| Compound | Space group | Case | Functional | Remark | Result | measured |
|---|---|---|---|---|---|---|
| FeAlF5 | Immm, #71 | - | PET-OMat-S (machine-learned potential) | - | volume per atom 12.3 Å³ per atom | volume = 11.71 Å³/atom (diffraction) |
| Ta2O5 (tantala) | Cmmm, #65 | v_O^{0} defect (site 1 of 3), under -1% of biaxial strain in the (001) plane, 28-atom cell | DFT (PBEsol) | doubtful: the moment doesn't fit the electron count, so bands are partly filled on this k-mesh | total magnetization of the cell 1.186 Bohr magnetons; maximum site-projected spin moment 0.255 Bohr magnetons | - |
| r-boron nitride | - | sheet, 4 layers | rev-vdW-DF2 | - | cleaving energy 0.39 J/m^2 | - |
| PbSnSSe | R3m, #160 | - | vdW-DF-cx | doubtful: it includes the strain energy of another functional's geometry | E_f -0.57 eV per atom | - |
| hcp Sc | P63/mmc | (0001) surface, 5.1 Å film | DFT (PBE) | doubtful: it includes the strain energy of another functional's geometry | specific surface energy 1.20 J/m^2 | - |
| ordered HgS0.5Se0.5 (11-20) | P3m1, #156 | 8.5 Å film | SCAN | - | conduction band minimum below the vacuum level 4.68 eV | - |
| MoCrAl (110) | I4mm, #107 | 8.8 Å film | SevenNet-l3i5 (machine-learned potential) | - | specific surface energy 1.95 J/m^2 | - |
| ordered Bi2S1.5Te1.5 | Cm, #8 | sheet, 2 layers | PET-MAD-S 1.6+D3(BJ) (machine-learned potential) | - | cleaving energy 0.38 J/m^2 | - |
| Ti2Nb2CN3 | I4/mmm, #139 | - | DFT-LDA | - | volume per atom 9.9 Å³ per atom | - |
| ordered Ba0.75Ca0.25H2 | Pm-3m, #221 | v_H^{0} defect, 48-atom cell | DFT (PBE) | - | average displacement of first-nearest-neighbor atoms away from the defect site -0.046 Å; largest atomic shift in the host crystal 0.296 Å | - |
| Sr2AsF | P4/mmm, #123 | Se_As defect, under -3% of biaxial strain in the (001) plane (on the ordered crystal's own axes), 1 in 8 | DFT (PBEsol) | - | substitution energy -0.75 eV | - |
| Hf2Sn2Se4Te3S | - | sheet | r2SCAN meta-GGA | - | average DOS within approximately ±0.4 eV of the Fermi level 0.233 states/eV per atom | - |
| VS2 (vanadium disulfide) | P-3m1, #164 | sheet, 2 layers | DFT-LDA | - | cleaving energy 0.32 J/m^2 | - |
| ordered Ge0.5Si0.5O2 | P21/c, #14 | Al_Si defect, 1 in 6 | DFT (PBE) | - | lattice parameter a 5.194 Å; lattice parameter b 4.380 Å; c-axis lattice parameter 5.195 Å; mean distance between the dopant and its 6 nearest neighbours 1.898 Å; change in cell volume per atom 1.294 % | - |
| ordered In0.5Ga0.5S | P-6m2, #187 | - | HSE06 hybrid DFT | - | calculated largest eigenvalue gap in the neighborhood of the Fermi level 1.910 eV; calculated ε(lowest unoccupied) − ε(highest occupied) 1.910 eV | - |
| Ni2Zn2SbAs | P4mm, #99 | - | DFT-LDA | - | average DOS within approximately ±0.4 eV of the Fermi level 0.402 states/eV per atom | - |